Simulation summary

Within DFT (PBEsol), tetragonal Pb₂MoWO₈ (space group I4̄) is found to have an electron effective mass m* of 1.02 m₀.
Within DFT (PBEsol), tetragonal SnSi₄Ge₅ (space group I4̄m2) is found to have a computed occupied-unoccupied gap of 0.147 eV.
Within PET-OMAD-S (machine-learned potential), fluorite CdF₂(111) surface (space group Fm3̄m) (thickness t = 9.3 Å) is found to have a surface formation energy of 0.40 J/m².
Within DFT (r2SCAN), monoclinic Ni₂AuAg(010) surface (space group C2/m) (thickness t = 8.3 Å) (remark: doubtful) is found to have an E_vac − EF of 4.42 eV.
Within DFT (LDA), Au substituting for Co (Au_Co) (4-fold site) in cubic Ti₄Co₇Ge₆ (space group Im3̄m) (Au doping level: 14.3%) is found to have an electronic density of states near the Fermi level (within about 0.4 eV) of 0.806 states/eV per atom, a net μ_spin per cell of 0.008 Bohr magnetons and a maximum spin magnetic moment on a single atom of 0.004 Bohr magnetons.
Within DFT (PBEsol), tetragonal Y₂Pd₂Pb(100) surface (space group P4/mbm) (thickness t = 3.9 Å) is found to have an E_vac − EF of 3.45 eV.
Within DFT (PBEsol), rock-salt ZnO is found to have a Voigt–Reuss–Hill shear modulus of 64.28 GPa, a Young's modulus (Voigt–Reuss–Hill average) of 171.7 GPa, an elastic constant C11 of 287.8 GPa, an elastic constant C12 of 117.8 GPa, an elastic constant C44 of 53.24 GPa and an isotropic Poisson ratio (VRH) of 0.336. Measurements on ZnO (P63mc) find a Poisson's ratio of 0.345 (isotropic average of measured elastic constants). Measurements on ZnO (hexagonal, P63mc) find a Young's modulus of 122 GPa (293 K, polycrystal average from single-crystal data). Measurements on ZnO (wurtzite, P63mc) find a shear modulus of 46 GPa (Voigt average from measured single-crystal stiffnesses).
hexagonal CaCuP (space group P6₃/mmc) was studied in r²SCAN+SOC (remark: doubtful: the average over energy may be far from the value at the Fermi level itself, and can even change the other way), where its electronic density of states near the Fermi level (within about 0.4 eV) equals 0.170 states/eV per atom.
monoclinic Ge₂SnSi₃N₈ (space group C2) was studied in DFT (LDA), where its formation energy from the elements equals -0.80 eV atom⁻¹.
rhombohedral Al₄PAs₂Sb(112̄0) surface (space group R3m) (thickness t = 10.2 Å) was studied in HSEsol, where its ionization energy equals 5.47 eV.
An ultrathin sheet of WTe₂ was studied in DFT (PBE), where its ionization energy equals 4.59 eV.
A neutral Sb vacancy (V_Sb) in zinc-blende GaSb (space group F4̄3m) (32-atom simulation cell, Sb-rich chemical potentials) was studied in PBEsol+D3(BJ) (remark: doubtful: it includes the strain energy of another functional's geometry), where its defect formation enthalpy ΔHf equals 3.23 eV.
trigonal MgZnSe₂(112̄0) surface (space group P3m1) (thickness t = 6.1 Å) was studied in DFT (PBEsol), where its mean nearest-neighbor separation equals 2.431 Å, its geometric slab thickness excluding atomic radii equals 4.489 Å and its min. internuclear distance equals 2.363 Å.
Within MACE-MPA-0+D3(BJ) (machine-learned potential), PtS2 (space group P-3m1) (remark: doubtful: it relaxed to a cell whose proportions differ from the given one's by over 8%) is found to have an average volume per atom of 18.3 Å³ per atom. In the lab, it shows a volume of 18.26 Å³/atom (diffraction).
Within DFT (PBEsol), a neutral Zr vacancy (V_Zr) in Zr₂InC MAX phase (32-atom supercell, referenced to the pure elements) is found to have a defect formation enthalpy ΔHf of 5.66 eV.
Within r²SCAN+D4, the (11-20) surface of Cd3S2Se (space group P-3m1) (7.7 Å film) is found to have an ionization energy of 5.35 eV.